First-principles data

| Formula | Space group | System | Functional | Result | measured |
|---|---|---|---|---|---|
| Ba$_{2}$HgSbBi | Cmc2$_{1}$ | (001) plane strained biaxially by +1.5% | HSE12 | computed minimum direct band gap 0.381 eV | - |
| ordered In$_{0.75}$Ga$_{0.25}$As$_{0.5}$Sb$_{0.5}$ | Fmm2 | (001) plane strained biaxially by +1.5% | r2SCAN0 | computed minimum direct band gap 1.062 eV | - |
| Cu2HgGeS3Se | Cm | - | HSE06 | computed minimum direct band gap 1.068 eV; directionally averaged hole effective mass (harmonic mean) 0.324 m_0 | - |
| cyclohexasulfur (S) | - | (0001) plane strained biaxially by +2.25% | rev-vdW-DF2 | computed minimum direct band gap 1.798 eV | - |
| Ca$_{3}$SiO | Imma | uniaxial strain ∥ [010]: -1% | HSE06 | computed minimum direct band gap 0.531 eV; total energy per atom referenced to zero strain 0.878 meV/atom; uniaxial stress (+ tensile, − compressive) -1.192 GPa | unstrained Ca3SiO (Imma): band gap 0.87 eV (powder, diffuse reflectance) |
| SbAs$_{3}$Se$_{6}$ | P2$_{1}$/m | - | N12-SX | computed minimum direct band gap 1.145 eV | - |
| BaGe$_{7}$P$_{12}$ | R$\bar{3}$ | (0001) plane strained biaxially by -1% | PBEsol | computed minimum direct band gap 1.112 eV | - |
| BaPtO3 | Cmcm | - | r2SCANh | computed minimum direct band gap 2.044 eV | - |
| Na$_{2}$BeGeP$_{2}$ | P3m1 | - | AM05+SOC | computed minimum direct band gap 1.639 eV | - |
| C$_{6}$H$_{2}$F$_{4}$ | P2$_{1}$/c | at 4 gigapascals | r2SCAN+D3(BJ) | computed minimum direct band gap 4.365 eV | - |
| CaNaAuGeS$_{4}$ | C2 | (010) plane strained biaxially by -1.5% | mBEEF | computed minimum direct band gap 2.218 eV | - |
| C$_{4}$H$_{6}$N$_{6}$O$_{3}$ | C2/c | (001) plane strained biaxially by -2.4% | r²SCAN | computed minimum direct band gap 2.225 eV | - |
| ordered LiBa$_{0.5}$Sr$_{0.25}$Ca$_{0.25}$Bi | C2/m | - | DD-RSH-CAM | computed minimum direct band gap 1.061 eV | - |
| Na2Li2TiS2O2 | C2/m | at 16 GPa | mBJ | computed minimum direct band gap 0.760 eV | - |
| ordered Ga$_{0.5}$In$_{0.5}$P$_{0.5}$As$_{0.5}$ | Pmm2 | - | r²SCAN | computed minimum direct band gap 0.720 eV | - |
| AsFCl2 | Cm | pressurized to 4 GPa | PBE0 | computed minimum direct band gap 4.784 eV | - |